First-principles data

Crystal & Space group & Case & Functional & Remark & Volume [Å3/atom] & experiment \\
\hline
AlBN2 & #164 & - & PBE+D3(BJ) & - & 12.2 & - \\
Pt2Ge & #194 & 4.5 GPa & r2SCAN meta-GGA & - & 15.3 & - \\
PbGeBiAs & #160 & under biaxial strain of -1.5% in the (10-10) plane & DFT-LDA & - & 26.6 & - \\
Li3PS4 & I-42m & -1% uniaxial strain along [110] & DFT (PBEsol) & - & 19.1 & - \\
tetragonal perovskite SrRuO3 & #140 & - & MACE-MPA-0 (machine-learned potential) & - & 12.6 & SrRuO3 (Pnma): volume = 12.08 Å³/atom (diffraction) \\
ordered In1.5Ga0.5O3 & #155 & under biaxial strain of +1.5% in the (10-10) plane & DFT (PBEsol) & - & 12.2 & - \\
La4N2Se3 & #58 & - & SevenNet-l3i5 (machine-learned potential) & - & 26.3 & - \\
Si2CGe & #156 & -2.25% uniaxial strain parallel to [0001] & CHGNet 0.3.0 (machine-learned potential) & doubtful: it relaxed to a cell whose proportions differ from the given one's by over 8% & 14.5 & - \\
ZnN2O6 & Pa-3 & - & PET-MAD-S 1.6+D3(BJ) (machine-learned potential) & - & 11.4 & - \\
Ge5SSeTe3 & I4mm & - & DFT (PBE) & - & 25.7 & - \\
La2CrO6 & #121 & under biaxial strain of -0.5% in the (001) plane & DFT (PBE) & - & 15.9 & unstrained La2CrO6 (C2/c): volume = 14.26 Å³/atom (diffraction) \\
Co2Ni2Cu & #166 & under biaxial strain of +3% in the (0001) plane & PET-OMat-S (machine-learned potential) & - & 11.5 & - \\
TaNb2C3 & #12 & - & r2SCAN meta-GGA & - & 11.2 & - \\
NiAs-type CrTe & P63/mmc & - & SevenNet-0 (machine-learned potential) & not the ground state & 23.3 & volume = 21.31 Å³/atom (diffraction) \\
γ-TiH & P42/mmc & - & SevenNet-l3i5 (machine-learned potential) & - & 10.0 & - \\
Ru2AsSe & #25 & - & DFT (PBEsol) & - & 16.5 & - \\